KNaPdTe2 (space group No. 36) / DFT (r2SCAN) / formation energy: -0.88 eV/atom
K2TiCl6 (space group No. 87) / r²SCAN+rVV10 / net magnetic moment: 0.00 μB/atom
SrCdSn2O6 (space group No. 146) / DFT (r2SCAN) / mean electron effective mass: 0.25 m_e
NaNbTe2 (space group No. 194) / PET-MAD, Reuss's bound at 300 K (on a structure that the potential relaxed and DFT didn't) / Reuss bulk modulus at 300 K by a learned potential: 45 GPa
Au2HgTl2Bi (space group Fmm2) / DFT-PBE / density: 13.00 g/cm³ / energy above competing phases: 31 meV/atom / cohesive energy: 2.15 eV/atom / states at Fermi level: 0.46 per eV per atom
Tl2O (space group P42/mnm) / r²SCAN with spin-orbit coupling / inversion energy by r2SCAN (negative if inverted): 0.59 eV
CsB(OH)4·2H2O (space group Cc) / DFT (r2SCAN) / net magnetic moment: 0.00 μB/atom
In4Sn (space group No. 160) / DFT (r2SCAN) / density: 7.19 g/cm³ / energy above competing phases: 31 meV/atom / cohesive energy: 2.54 eV/atom / states at Fermi level: 0.44 per eV per atom
Rb3PdF5 (space group No. 127) / DFT (r2SCAN) / net magnetic moment: 0.00 μB/atom
CaGaAlAs2 (space group No. 186) / G0W0@r²SCAN / least direct gap by G0W0 from r2SCAN: 1.45 eV / excess of the least direct gap over the band gap by G0W0 from r2SCAN: 0.41 eV
Zr2SnB2 (space group No. 166) / PBEsol, quasi-harmonic to first order / mean linear thermal expansion at 300 K by PBEsol: 7.2 10⁻⁶/K / mean linear thermal expansion from 300 to 1000 K by PBEsol: 8.4 10⁻⁶/K / mean Grüneisen parameter at 300 K by PBEsol: 1.47 / thermal pressure coefficient at 300 K by PBEsol: 3.24 MPa/K
Ba2PN3 (space group Cmcm) / DFT (r2SCAN) / formation energy: -1.01 eV/atom
TiBi (space group No. 194) / DFT (r2SCAN) / net magnetic moment: 0.00 μB/atom
Zr7Zn (space group No. 5) / DFT-PBEsol / formation energy: -0.03 eV/atom
Ag2MoO4 (space group Fd-3m) / hybrid DFT (HSE06) / calculated least direct gap: 3.60 eV; vs observed: optical gap 3.38 eV (the highest of five samples, the lowest being 3.30 eV, at an unstated temperature, by diffuse reflectance, on a powder)
HfMoB2 (space group No. 38) / DFT-PBEsol / logarithmic mean energy of the phonons that couple: 31.4 meV / product of λ and the phonons' mean square energy: 235 meV²
Li2B3N3Br2 (space group No. 150) / rev-vdW-DF2 / formation energy: -1.42 eV/atom
ZnVO2(PO4) (space group No. 1) / DFT (r2SCAN) / density: 3.06 g/cm³
beta-Si3N4, temperature: 300, bands: hse06, carriers: electrons, doping: 19 / strained cells' stresses (r²SCAN) / longitudinal modulus, as AMSET was given it: 430 GPa
Ca5In2Sb6 (space group Pbam) / r²SCAN, of the electrons alone, at long wavelengths / refractive index: 3.566 / birefringence: 0.345
BaLa2ZnO5 (space group No. 140) / r²SCAN, Reuss's bound at 300 K / Reuss bulk modulus at 300 K by r2SCAN: 111.8 GPa
Be18NbWO22F3 (space group No. 1) / DFT (r2SCAN) / volume: 8.1 Å³/atom
MgSc2Te4 (space group Fd-3m) / r²SCAN+rVV10 / density-of-states mass of the electrons: 0.42 mₑ / electron mass in the lightest direction: 0.45 mₑ / electron mass in the heaviest direction: 0.45 mₑ / electrons' distance to the next band at their edge: 0.37 eV / density-of-states mass of the holes: 1.28 mₑ / hole mass in the lightest direction: 0.57 mₑ
PrO(NO3) (space group No. 54) / hybrid DFT (HSE06) (remark: 4f levels left out) / calculated band gap: 4.46 eV